LDA run on WRh2Al in P4/mmm finished: lowest optical phonon at the zone centre (negative if imaginary) = 146.1 cm⁻¹
HSE06 run on EuCa6 in R-3 finished: spin polarisation near the Fermi level = 19.52 %, largest spin moment on one atom = 7.339 μB
GGA-PBEsol run on Ti2Ni4ZnAl in P-3m1 finished: energy of formation = -0.46 eV/atom
MACE-MPA-0 (machine-learned potential) run on Fe3Ge in Fm-3m finished: volume = 12.0 Å³/atom; vs expt.: Fe3Ge (P63/mmc): volume 12.21 Å³/atom (diffraction)